Simulation summary

| compound | symmetry | functional | remark | highest-frequency Γ mode without LO–TO splitting [cm-1] | lab value |
|---|---|---|---|---|---|
| SiS2 | Pna21, no. 33 | HISS | without LO-TO splitting | 601 | SiS2 (bulk chain structure of edge-sharing tetrahedra, Ibam): highest zone-centre phonon 630 cm⁻¹ (Raman) |
| tetragonal MoGe2 | - | HSE06 | without LO-TO splitting | 279 | - |
| CdZnGe2Sb4 | I-4, no. 82 | r²SCAN | without LO-TO splitting | 221 | - |
| Y2GeBr2 | R-3m, no. 166 | r2SCAN+D3(BJ) | without LO-TO splitting | 230 | - |